Calculated properties

formula & symmetry & system & method & remark & result & measured \\
\hline
Sc$_{2}$HfVO$_{6}$ (scandium hafnium vanadium oxide) & R3 & - & r2SCAN+U & - & electron occupation of the 3d subshell per scandium atom 1.2; barycentre of the filled part of the Sc 3d band referenced to the valence band edge E$_{v}$ -5.23 eV; electron occupation of the 5d subshell per hafnium atom 1.7; barycentre of the filled part of the Hf 5d band referenced to the valence band edge E$_{v}$ -5.84 eV; electron occupation of the 3d subshell per vanadium atom 3.4; barycentre of the filled part of the V 3d band referenced to the valence band edge E$_{v}$ -1.03 eV & - \\
Gd$_{2}$Fe$_{17}$N$_{3}$ (gadolinium iron nitride) & R$\bar{3}$m & gadolinium-155 Mössbauer spectra & r2SCAN & - & Gd Mössbauer isomer shift with respect to a source in SmPd$_{3}$ 0.49 mm/s; Gd quadrupole coupling constant 5.59 mm/s; EFG V$_{zz}$ (Gd) 12.7 ×10²¹ V/m²; EFG asymmetry parameter η at the Gd site 0.00 & - \\
SrAg$_{2}$ZrF$_{8}$ (strontium silver zirconium fluoride) & Pmmm & - & r2SCAN & - & band-gap shift per unit pressure -12.3 meV/GPa; calculated slope of E$_{g}$ versus the natural logarithm of volume 0.89 eV; calculated change in the smallest direct energy gap per unit volumetric strain 0.99 eV; bulk modulus 72.2 GPa & - \\
La-Ag-Au compound La$_{6}$AgAu$_{3}$ & P2$_{1}$/m & - & r2SCAN & - & plasma frequency ω$_{p}$ 1.78 eV; root mean square (RMS) electron velocity on the Fermi surface 2.06 ×10⁵ m/s; figure of merit ρ$_{0λ}$ 35.3 ×10⁻¹⁶ Ω m²; lowest plasma frequency ω$_{p}$ 1.73 eV; largest principal plasma frequency 1.82 eV; ρ$_{0λ}$ along the best axis 33.1 ×10⁻¹⁶ Ω m² & - \\
GaRhO$_{3}$ (gallium rhodium oxide) & R$\bar{3}$ & - & r2SCAN & - & effective mass of holes in the a–b plane 5.0 mₑ; hole effective mass along [001] 11 mₑ & - \\
Cs3KPo2O6 & P-3m1 & - & HSE06 & - & calculated band gap 4.31 eV & - \\
Cs3CrO4 & C2 & - & r2SCAN+U & - & average spin moment m$_{s}$ per Cr site including the moments it induces 1 μB & - \\
Y2Pd12Ga7 & P-3 & - & r2SCAN & - & d$_{NN}$(Pd–Ga) 2.49 Å; d$_{NN}$(Y–Ga) 3.15 Å & - \\
ordered Cs$_{1.5}$Rb$_{0.5}$ZnSn & Pm & - & r2SCAN shifted to the HSE06 gap & - & RI at 589 nm (16° from the c axis) 2.98; refractive index along the b axis at 589 nm 3.79; refractive index at 589 nm for light polarized at 37° to a 4.24 & - \\
Ti2NbSn & Cmcm & - & r2SCAN & - & bulk modulus B$_{0}$ 137 GPa & - \\
ordered CuTe$_{0.25}$Se$_{0.25}$S$_{0.5}$ & I$\bar{4}$ & - & r2SCAN & - & ε$_{2}$ at 3 eV excluding the intraband (Drude) term 2.4; ε$_{2}$ at 5 eV excluding the intraband (Drude) term 2.6 & - \\
Sr3In3Al & C2/m & - & r2SCAN & - & C44 32.0 GPa; C55 23.3 GPa; C66 17.6 GPa; C15 -2.7 GPa; C25 4.1 GPa; C35 -2.4 GPa & - \\
RbCuO (rubidium copper oxide) & I4/mmm & - & r2SCAN & - & calculated smallest direct gap 1.52 eV & - \\
KPb2IO6 & P21/c & - & r2SCAN & - & ⟨V$_{Bader}$⟩(K) 18.4 Å³; ⟨V$_{Bader}$⟩(Pb) 23.5 Å³; ⟨V$_{Bader}$⟩(I) 8.5 Å³; ⟨V$_{Bader}$⟩(O) 14.7 Å³ & - \\
TlCuPuBr$_{6}$ (thallium copper plutonium bromide) & C2/c & - & r2SCAN+U+rVV10 & - & cell volume per atom 32.8 Å3/atom & - \\
Cu$_{2}$Sn$_{2}$Cl$_{7}$ (copper tin chloride) & C2/m & - & r2SCAN+rVV10 & - & hole effective mass along a direction 7° from [10$\bar{1}$] 1.5 mₑ; hole mass 25° off the ab-plane normal 4.3 mₑ; m$_{h}$* along b 5.0 mₑ & - \\
Berthollet's salt & Pnma & - & HSE06 & - & calculated smallest direct gap 7.34 eV; calculated energy gap including spin-orbit interaction 7.33 eV & KClO3 (P21/m): band gap 8.0 eV (reflection and photoemission yield spectra) \\
Tm-Ni-Sn compound Tm$_{2}$Ni$_{2}$Sn & P4/mbm & - & r2SCAN & - & absorption cross section per unit volume of a small sphere in water from 400 to 700 nm 17 μm²/μm³; absorption cross section per unit volume of a small sphere in water from 700 to 1350 nm 5.1 μm²/μm³ & - \\
C$_{20}$H$_{24}$CuN$_{2}$O$_{4}$ & P$\bar{1}$ & - & r2SCAN+rVV10 & - & calculated band gap 1.77 eV & - \\
CsSb(PO$_{4}$)$_{2}$ & P$\bar{3}$ & - & r2SCAN shifted to the HSE06 gap & - & n(E ⊥ c) at 589 nm 1.62; refractive index along the c axis at 589 nm 1.67 & - \\
SrCaFe(PO4)2 & P-1 & - & r2SCAN+U & - & enthalpy of formation -2.87 eV atom⁻¹ & - \\
CsKZrS$_{3}$ (cesium potassium zirconium sulfide) & C2/c & - & r2SCAN+rVV10 & - & conduction-band effective mass 2.20 mₑ & - \\
NaP$_{7}$ (sodium phosphide) & I4$_{1}$/acd & - & r2SCAN & - & cell volume per atom 23.9 Å3/atom & - \\
AlBr2Cl & Amm2 & - & r2SCAN+rVV10 shifted to the HSE06 gap & - & index of refraction along a at a wavelength of 589 nm 1.90; refractive index along the b axis at 589 nm 1.84; refractive index along the c axis at 589 nm 1.87 & - \\
ScMoB$_{2}$ (scandium molybdenum boride) & Amm2 & - & r2SCAN & - & scandium 3d density of states at the Fermi energy per eV per scandium atom 0.38; molybdenum 4d density of states at the Fermi energy per eV per molybdenum atom 0.82; boron 2p density of states at the Fermi energy per eV per boron atom 0.084 & - \\
Hf$_{2}$BTe & R$\bar{3}$m & - & r2SCAN & - & absorption cross section per unit volume of a small sphere in water from 400 to 700 nm 13 μm²/μm³; absorption cross section per unit volume of a small sphere in water from 700 to 1350 nm 8.0 μm²/μm³ & - \\
Cs$_{2}$AgCl$_{2}$F$_{2}$ & Cmce & - & r2SCAN+rVV10 & - & conduction-band effective mass 4.00 mₑ & - \\
ordered CuIn$_{0.5}$Ga$_{0.5}$Se$_{2}$ & I$\bar{4}$ & - & GW (G0W0 from r2SCAN) & - & renormalisation factor Z at the valence-band maximum 0.66; spectral weight of the quasiparticle peak at the CBM 0.73 & - \\
Sc-Mn-Ni compound Sc$_{2}$Mn$_{3}$Ni & P6$_{3}$/mmc & - & r2SCAN & - & magnetisation μ$_{0M}$ 0.33 T; spin polarization ratio at the Fermi level 39 % & - \\
double perovskite MoCoBa$_{2}$O$_{6}$ & - & - & HSE06 & - & calculated smallest direct gap 2.83 eV & - \\
L12-ordered NiPt$_{3}$ & - & - & r2SCAN & - & largest local spin moment inside an integration sphere 1.08 μB & - \\
Ti3S & Cmcm & - & r2SCAN & metallic, and in good metals electrons carry most of the heat & Pugh's ductility index (B/G) 1.86; longitudinal sound velocity v$_{L}$ 7.24 km s⁻¹; transverse sound velocity 4.05 km s⁻¹; Debye sound velocity v$_{D}$ 4.51 km s⁻¹; Debye temperature 544 K; κ$_{L}$,min 1.4 W/m-K & - \\